| Crystal | Space group | System | Functional | Result | experiment |
|---|---|---|---|---|---|
| ilmenite MgTiO3 | - | - | DFT-PBEsol | shear modulus of a randomly oriented polycrystal 88.7 GPa; polycrystalline Young's modulus E 227 GPa; Poisson's ratio (polycrystalline average) 0.280; single-crystal elastic constant C11 329 GPa; single-crystal elastic constant C12 143 GPa; single-crystal elastic constant C13 90.5 GPa | - |
| Gd(NO3)(OH)2 | P2_1 | - | DFT-PBEsol | spin magnetic moment of Gd 6.83 μ_B | - |
| CsLu7Se11 | Cmce | on the r2SCAN+rVV10 structure | G₀W₀@r2SCAN | computed E_gap 2.83 eV | - |
| SrHI3O9 | P2_1/c | - | DFT-PBEsol | formation energy per atom -0.96 eV atom⁻¹ | - |
| KGaSnSe4 | I222 | - | HSE06+D3 | formation energy per atom -0.81 eV atom⁻¹ | - |
| C16 CuAl2 | - | - | BLYP | shear modulus of a randomly oriented polycrystal 27.2 GPa; polycrystalline Young's modulus E 73.3 GPa; Poisson's ratio (polycrystalline average) 0.348; single-crystal elastic constant C11 142 GPa; single-crystal elastic constant C12 54.4 GPa; single-crystal elastic constant C13 50.1 GPa | shear modulus 41.4 GPa (4.2 K, ultrasonic pulse-echo), Young's modulus 109.9 GPa (theta phase, 4.2 K, pulse-echo-overlap ultrasound), Poisson's ratio 0.34 |
| FeO | Fm-3m | - | DFT-PBE | cell volume per atom 9.8 Å^3/atom | volume 10.12 Å³/atom (298 K, diffraction) |
| LiYbW2O8 | P2/c | - | DFT-HSE06 | computed minimum direct band gap 4.53 eV | - |